Computed values

DFT-HSE06 predicts that zinc-blende nickel mononitride (at the lattice parameters of MnN) has a density of states within about 0.2 eV of the Fermi energy of 0.598 states/eV per atom and a maximum atom-resolved spin moment of 0.001 μB.
DFT-PBEsol predicts that PtRb₂O₂ (space group Immm) has a CBM effective mass of 1.56 m₀.
GAM predicts that FeMn₂Ti₃ (space group P4/mmm) ((001) plane strained biaxially by +3%) (remark: doubtful) has a magnetic moment of 0.63 μB per atom.
TM predicts that RbNaMgO2 (space group C2/c) (+3% biaxial strain in the (001) plane) has a calculated min. direct gap of 2.530 eV.
DFT-HSE06 gives Rb2AgInI4 (space group P2/m) a calculated bandgap of 2.99 eV.
DFT-PBEsol gives TaCuAl4 (space group P4/mmm) a product of resistivity and electron mean free path along the c direction of 11.49 10⁻¹⁶ Ω m².
WC gives Sn₃C₂Si₃ (space group P3m1) a calculated bandgap of 0.00 eV.
DFT-HSE06 predicts that Al₂Cd₃O₆ (space group I4/mmm) (at 6 gigapascals) has a calculated min. direct gap of 2.423 eV.
BEEF-vdW gives GaAgP₂Se₅S (space group P1) a mean atomic volume of 25.8 Å³/atom.
SCAN gives Al₂InLi₃Te₆ (space group I-4) a direction-averaged hole mass mh (harmonic mean) of 0.462 m₀.
DFT (LDA) gives SnCu₄SiS₆ (space group Cm) ((001) plane strained biaxially by -3.6%) a total energy per atom referenced to zero strain of 24.86 meV/atom and an average of the two in-plane principal stresses (tension taken as positive) of -6.294 GPa.
DFT-PBEsol predicts that CaBi2HfO6 (space group R3) (-2.4% biaxial strain in the (0001) plane) has a lowest zone-center optical phonon frequency (negative if imaginary) of 83.71 cm-1.
DFT-PBEsol gives BeRbCl₃ (space group Cmc2₁) (uniaxial strain ∥ [001]: +0.8%) a mean atomic volume of 27.0 Å³/atom.
PET-OMAD-S (machine-learned potential) predicts that SnCd₂SiAs₄ (space group I-4) has a modulus of rigidity (Hill average) of 25.86 GPa, a VRH Young's modulus of 67.61 GPa, a C11 of 82.75 GPa, a C12 of 48.15 GPa, a C13 of 46.75 GPa and a C33 of 77.61 GPa.
DFT-r2SCAN gives orthorhombic perovskite lanthanum gallate (shear strain of +3% between the [001] and [010] directions) a total energy per atom referenced to zero strain of 3.468 meV/atom and a tangential stress of 3.131 GPa.
DFT-HSE06 predicts that Hg2Zn2Se3Te (space group Cm) (on the lattice of Cd2Zn2Se3Te) has a calculated bandgap of 0.76 eV.
DFT (LDA) predicts that VHfSe₄ (space group P2/m) has a formation energy of -0.96 eV atom⁻¹.
DFT-HSE06 gives Mo₅Nb₃ (space group Fmmm) a density of states within about 0.2 eV of the Fermi energy of 0.378 states/eV per atom.
DFT-r2SCAN gives ScHOSe (space group P2₁/m) a direction-averaged hole mass mh (harmonic mean) of 0.665 m₀.
BEEF-vdW predicts that RbMgAsBr3Cl3 (space group P1) has a calculated bandgap of 3.19 eV.
DFT-PBEsol predicts that Gd3ScN (space group Pm-3m) has an incompressibility of 72 GPa.
HSE06+D3(BJ) gives ZrHfSe₃Te (space group P3m1) (uniaxial strain ∥ [1-100]: -2.25%) (remark: without LO-TO splitting) a maximum zone-center phonon frequency (no LO-TO splitting) of 272 cm-1.
r2SCAN+D3(BJ) gives AuSeO₃ (space group P-1) (remark: without LO-TO splitting) a maximum zone-center phonon frequency (no LO-TO splitting) of 762 cm-1.
DFT (LDA) gives CSbO₃ (space group R-3m) a mean atomic volume of 12.1 Å³/atom.
r2SCAN+SOC predicts that GaAl₂Rh₃Ir₃Sc₃ (space group Imm2) has a density of states within about 0.4 eV of the Fermi energy of 0.208 states/eV per atom and an energy relative to the composition-weighted average of ScIrRhGa and ScIrRhAl in their F-43m forms of -0.846 meV/atom.
MACE-MPA-0 (machine-learned potential) predicts that ZrGeO4 (space group I41md) has a mean atomic volume of 11.6 Å³/atom. Measurements on ZrGeO4 (I41/a) find a volume of 10.41 Å³/atom (diffraction).
DFT-HSE06 predicts that Sn₂ZrS₂Se₄ (space group P-3m1) has a calculated min. direct gap of 1.582 eV.
DFT-r2SCAN gives AcLi₂BS₄ (space group I-42m) a mean atomic volume of 19.0 Å³/atom.
PET-MAD-S 1.6 (machine-learned potential) predicts that wurtzite silicon carbide (uniaxial strain ∥ [11-20]: +1%) has a mean atomic volume of 10.4 Å³/atom. As measured, unstrained SiC (P63mc) has a volume of 10.34 Å³/atom (diffraction).
DFT-PBEsol gives SrPb5Se6 (space group C2/m) (at 1.5 GPa) a lowest zone-center optical phonon frequency (negative if imaginary) of 47.76 cm-1.
DFT (LDA) gives WCdAl2 (space group I4/mmm) a calculated bandgap of 0.00 eV.
PET-MAD-S 1.6+D3(BJ) (machine-learned potential) gives LiCaP (space group P-62m) a formation energy of -1.23 eV atom⁻¹.